First-principles data

r2SCAN+U, at 300 K with vibrations predicts that CdNiF6 [R-3] has a volume at 300 K with vibrations by r2SCAN+U of 12.50 Å³ per atom.
r2SCAN+U, at 300 K with vibrations predicts that CuFeO3 [R-3] has a volume at 300 K with vibrations by r2SCAN+U of 9.87 Å³ per atom.
r2SCAN+U, at 300 K with vibrations predicts that spinel MnFe2O4 [Fd-3m] has a volume at 300 K with vibrations by r2SCAN+U of 11.20 Å³ per atom. As measured, it has a volume of 10.96 Å³/atom (diffraction).
r2SCAN+U, at 300 K with vibrations gives NiGeO3 [R-3] a volume at 300 K with vibrations by r2SCAN+U of 9.75 Å³ per atom.
r2SCAN+U, at 300 K with vibrations gives ordered inverse spinel Mn2TiO4 a volume at 300 K with vibrations by r2SCAN+U of 11.79 Å³ per atom. When Mn2TiO4 (P4322) is measured, the volume is 11.64 Å³/atom (diffraction).
r2SCAN+U, at 300 K with vibrations gives HfVO4 [P2/c] a volume at 300 K with vibrations by r2SCAN+U of 10.38 Å³ per atom.
r2SCAN+U, at 300 K with vibrations gives monoclinic V2O3 a volume at 300 K with vibrations by r2SCAN+U of 10.23 Å³ per atom. In the lab, it shows a volume of 10.01 Å³/atom (diffraction).
r2SCAN+U, at 300 K with vibrations gives wolframite-type MnMoO4 a volume at 300 K with vibrations by r2SCAN+U of 11.57 Å³ per atom. In the lab, MnMoO4 (C2/m) shows a volume of 14.23 Å³/atom (diffraction).
r2SCAN+U+rVV10, at 300 K with vibrations predicts that KMnBr3 [Pnma] has a volume at 300 K with vibrations by r2SCAN+U of 28.82 Å³ per atom.
r2SCAN+U, at 300 K with vibrations gives SrCu3O4 [Cmmm] a volume at 300 K with vibrations by r2SCAN+U of 13.50 Å³ per atom.
r2SCAN+U, at 300 K with vibrations predicts that murdochite-type Ni6MnO8 has a volume at 300 K with vibrations by r2SCAN+U of 9.77 Å³ per atom. Experimentally, it has a volume of 9.60 Å³/atom (diffraction).
r2SCAN+U, at 300 K with vibrations gives gamma-Fe2SiO4 [Fd-3m] a volume at 300 K with vibrations by r2SCAN+U of 10.13 Å³ per atom. As measured, Fe2SiO4 (Fd-3m) has a volume of 9.98 Å³/atom (293 K, diffraction).